crystal; symmetry; case; functional; remark; mean atomic volume [Å³ per atom]; experimental value
Pb3ZrTi2O9; Pmm2; -1.5% biaxial strain in the (100) plane; LDA; -; 12.6; -
YMn2Sb2; P-3m1; -; PET-OMat-S (machine-learned potential); -; 24.4; -
Pb4S2SeTe; Pmm2; at 1 GPa; rev-vdW-DF2; -; 28.1; -
In4PAs2Sb; Amm2; -; GGA-PBEsol; -; 29.0; -
MnTe; P63/mmc; at 4 GPa; GGA-PBE; doubtful; 20.9; MnTe (Fm-3m) at ambient pressure: volume 26.73 Å³/atom (diffraction)
Mn3SnC; Pm-3m; -; GGA-PBE; -; 11.8; -
MnVC2; P-6m2; -; GGA-PBEsol; -; 8.2; -
TaZn3; Pm-3m; -; LDA; -; 13.8; -
HfGe3O8; Cmmm; -; GGA-PBE; -; 10.8; -
KYF2I2; R3m; -; optB88-vdW; -; 27.7; -
ZnSiO3; C2/m; +1% uniaxial strain along [010]; PET-MAD-S 1.6+D3(BJ) (machine-learned potential); -; 9.4; unstrained ZnSiO3 (C2/c): volume 11.05 Å³/atom (diffraction)
InGaPSb; P3m1; -1% biaxial strain in the (0001) plane; GGA-PBE; -; 27.9; -
ScYO3; Cm; -; MACE-MPA-0 (machine-learned potential); -; 13.9; -
CaCu5-type LaNi5; P6/mmm; +3% biaxial strain in the (11-20) plane; GGA-PBEsol; -; 14.1; unstrained LaNi5 (P6/mmm): volume 14.42 Å³/atom (diffraction)
MgZnSn4O10; Amm2; -2% biaxial strain in the (001) plane; rigid-ion Morse (force field); -; 12.6; -
BaSrO2; R-3m; -3% biaxial strain in the (0001) plane; WC; -; 18.0; -
GeBi2Te4; R3m; -1.5% biaxial strain in the (0001) plane; r²SCAN+rVV10; -; 32.2; unstrained GeBi2Te4 (R-3m): volume 29.61 Å³/atom (diffraction)
CuAsBr4; C2/m; at 1.5 GPa; MACE-MPA-0+D3(BJ) (machine-learned potential); -; 24.5; -
CuTlO2; P63/mmc; -; LDA; -; 14.7; -
CuFeOTe; P4/nmm; +1.2% biaxial strain in the (001) plane; rev-vdW-DF2; -; 18.3; -
Fe2O3; R-3c; -; rigid-ion Morse (force field); -; 9.5; Fe2O3 (C2/c): volume 10.07 Å³/atom (293 K, diffraction)
Ga2NP; P3m1; -; RPBE; -; 16.9; -
Ru2PtNi; P2/m; at 12 GPa; GGA-PBE; -; 13.1; -
B2 RbCl; -; +1% biaxial strain in the (110) plane; GGA-PBE; -; 32.6; unstrained RbCl (Fm-3m): volume 35.60 Å³/atom (diffraction)
GaBAsSb; R3m; -; PBE+D3(BJ); -; 20.6; -
Cs2Mn6O7; P42/mnm; -; PBE+U; -; 15.9; -
Pb2HfNbO6; P4/mmm; -; GGA-PBE; -; 14.0; -
H2S; P42nm; -; r²SCAN+D3(BJ); doubtful; 14.2; H2S (P42): volume 15.50 Å³/atom (diffraction)
NbWO5; Amm2; -; GGA-PBE; -; 13.8; -
PtNiSi2; Pmc21; +1.6% biaxial strain in the (010) plane; GGA-PBE; -; 14.1; -
HfTiN2; P-6m2; -; GGA-PBEsol; -; 10.4; -
Al2NP; P3m1; -; PET-OMat-S (machine-learned potential); -; 15.2; -